First-principles data

With PBEsol, we obtain for Mg$_{2}$AuSn (110) [P4/mmm] (thickness t = 11.5 Å) a surface energy per unit area of 0.80 J/m^2.
Calculations on V$_{2}$Ti$_{2}$O$_{7}$ [C2/m] with r2SCAN yield a unit-cell parameter a of 6.216 Å, a lattice constant b of 8.448 Å and a lattice parameter c of 5.092 Å.
With PBEsol, we obtain for CrCo$_{2}$ (001) [Cmcm] (thickness t = 7.8 Å) (remark: doubtful) a workfunction of 5.11 eV.
With PBEsol, we obtain for the (110) surface of MnPd2Sn [Fm-3m] (4.5 Å film) an average DOS within approximately ±0.2 eV of the Fermi level of 0.594 states/eV per atom, a spin polarization P close to the Fermi level of -11.65 % and a max. atomic spin moment m$_{s}$ of 4.107 μB.
With TASK, we obtain for K$_{2}$TeCl$_{4}$I$_{2}$ [I4/mmm] an absorption edge at α = 10 μm⁻¹ of 2.754 eV, a spectral reflectance at 589 nm of 15.11 %, an index of refraction at 589 nm of 2.272, an extinction coefficient at 589 nm of 0.000, an index of refraction at 193 nm of 1.560 and an extinction coefficient at 193 nm of 0.906.
With r2SCAN, we obtain for Sc$_{6}$PtSe$_{5}$ [C2/m] a formation energy of -1.77 eV atom⁻¹.
Calculations on NbRh3 [Pm-3m] with SOGGA11 yield an average DOS within approximately ±0.4 eV of the Fermi level of 0.637 states/eV per atom.
Calculations on Fe2Pt5Ni3 [P4/mmm] with PET-OMat-S (machine-learned potential) yield a V/N of 13.6 Å³/atom.
Calculations on a Cu-on-Zn substitution ($\mathrm{Cu_{Zn}}$) in TaRh$_{2}$Zn [I4/mmm] (sublattice concentration 1/8) with PBEsol yield an average DOS within approximately ±0.4 eV of the Fermi level of 0.329 states/eV per atom.
Calculations on Ta$_{3}$Mo$_{5}$ (100) [I4/mmm] (thickness t = 11.2 Å) with vdW-DF2 yield a workfunction of 4.24 eV.
Calculations on Ti$_{2}$PtNiGe$_{2}$ [Pm] with r2SCAN yield a unit-cell parameter a of 7.110 Å, a lattice constant b of 4.085 Å and a lattice parameter c of 13.58 Å.
With SevenNet-0+D3(BJ) (machine-learned potential), we obtain for YCuSTe [P21/c] a lowest optical phonon frequency at Γ (imaginary shown as negative) of 52.47 1/cm.
Calculations on Al$_{3}$InGa$_{4}$P$_{6}$Sb$_{2}$ [Pm] with r2SCAN yield an average distance between In and its 4 nearest neighbours of 2.535 Å and an average distance between Al and its 4 nearest neighbours of 2.406 Å.
Calculations on a neutral Zn-on-Sc antisite defect ($\mathrm{Zn_{Sc}}$) in Sc$_{3}$Co$_{2}$Zn$_{3}$ [P$\bar{6}$2m] (24-atom cell, μ$_{i}$ = μ$_{i}$(pure element)) with LDA (remark: doubtful: it includes the strain energy of another functional's geometry) yield a formation energy of 1.53 eV.
With PET-OMat-S+D3(BJ) (machine-learned potential), we obtain for a nanosheet of In$_{3}$Ga$_{3}$STe$_{5}$ [Cm] (layer number N = 1) a cleavage energy E$_{cl}$ of 0.32 J/m^2.
Calculations on Au substituting for Pt in PtN2O2 [R-3m] (1 in 7) with HSE06 (remark: doubtful: it includes the strain energy of another functional's geometry) yield a substitution energy of 3.39 eV.
Calculations on Au$_{3}$Sb$_{2}$ [P2$_{1}$/c] with rev-vdW-DF2 yield an average DOS within approximately ±0.4 eV of the Fermi level of 0.353 states/eV per atom.
With HSE06, we obtain for BaTiV$_{2}$O$_{8}$ [P$\bar{3}$m1] a unit-cell parameter a of 5.493 Å, a lattice parameter c of 7.138 Å, a mass per unit volume of 3.696 g/cc, an average nearest-neighbour interatomic distance of 1.798 Å and a separation of the closest pair of atoms of 1.627 Å.
Calculations on a neutral missing N atom ($\mathrm{v_{N}}$) (site 3 of 3) in B$_{3}$N$_{2}$P [C222] (24-atom cell, μ$_{i}$ = μ$_{i}$(pure element)) with HSE06 (remark: doubtful: it includes the strain energy of another functional's geometry) yield a formation energy of 4.68 eV.
Calculations on TlInTiF$_{6}$ [Cm] with r2SCAN yield a separation of the closest pair of atoms of 1.843 Å.
Calculations on CoCuAl$_{2}$ [Fm$\bar{3}$m] with SevenNet-0 (machine-learned potential) (remark: without LO-TO splitting) yield a highest-frequency Γ mode without LO–TO splitting of 257 1/cm.
Calculations on YTaN$_{2}$O (100) [Pnma] (thickness t = 8.5 Å) with r2SCAN yield a calculated lowest direct bandgap of 1.838 eV. Experimentally, bulk YTaN2O (alloy, Pnma) has a band gap of 2.1 eV (diffuse reflectance).
With BEEF-vdW, we obtain for Cd2OSe [Cmc21] (remark: doubtful: it includes the strain energy of another functional's geometry) a formation energy of -0.74 eV atom⁻¹.
Calculations on La$_{2}$Pd$_{4}$ZnHg$_{3}$ [C222] with r2SCAN yield an average distance between Hg and its 8 nearest neighbours of 2.884 Å.